{"formula": "In3B2NAs4", "sg": "Imm2", "xc": "DFT-LDA", "density of states N(E) averaged over approximately E_F ± 0.2 eV [states/eV per atom]": 0.173}
{"formula": "HfPd2In", "sg": "P4/mmm", "case": "under uniaxial strain of +1.5% in the [100] direction", "xc": "HSE06 hybrid DFT", "remark": "without LO-TO splitting", "highest Γ-point phonon frequency [cm⁻¹]": 164}
{"formula": "ScAuAl", "sg": "P-62c", "xc": "DFT (PBEsol)", "remark": "doubtful: the k-mesh, or the interpolation on it, may be too coarse", "unit-cell edge length a [Å]": 7.115, "c lattice constant [Å]": 7.435, "smallest first-neighbour distance of scandium [Å]": 2.835, "maximum first-shell bond length around scandium [Å]": 3.165, "expt.": "a = 7.229, c = 7.242 Å (single crystal, 295 K, single-crystal X-ray diffraction)"}
{"formula": "LuGaCl6", "sg": "C2", "xc": "rev-vdW-DF2", "extinction coefficient k at 193 nm": 1.178}
{"formula": "CoNiSi4", "sg": "Pmmn", "case": "-3% biaxial strain in the (100) plane", "xc": "r2SCAN meta-GGA", "theoretical E_g [eV]": 0.00}
{"formula": "BaPd2Ga", "sg": "Pmmn", "xc": "DFT (PBEsol)", "softest optical mode frequency at q = 0 (negative if unstable) [cm⁻¹]": 52.37}
{"formula": "ZnMnO3", "sg": "Cmcm", "xc": "r2SCAN meta-GGA", "remark": "doubtful", "electron effective mass [m0]": 1.28}
{"formula": "Ta5Al", "sg": "C2/m", "case": "external pressure of 3 GPa", "xc": "r2SCAN meta-GGA", "maximum first-shell bond length around aluminum [Å]": 3.466, "volumetric change [%]": -1.551}
{"formula": "LiMnAsO", "sg": "Pmma", "xc": "DFT-LDA", "net spin moment [μ_B/atom]": 0.00}
{"formula": "V2Pd3Zn", "sg": "P4/mmm", "xc": "SOGGA11", "density of states N(E) averaged over approximately E_F ± 0.2 eV [states/eV per atom]": 0.803}
{"formula": "B8 MgTe", "case": "under uniaxial strain of -1% in the [11-20] direction", "xc": "r2SCAN meta-GGA", "theoretical E_g [eV]": 1.39, "expt.": "unstrained MgTe (F-43m): band gap = 3.67 eV (2 K)"}
{"formula": "Hf2Zr2CrN5", "sg": "Immm", "case": "spins alternating (001) planes", "xc": "HSE06 hybrid DFT", "theoretical E_g [eV]": 0.00}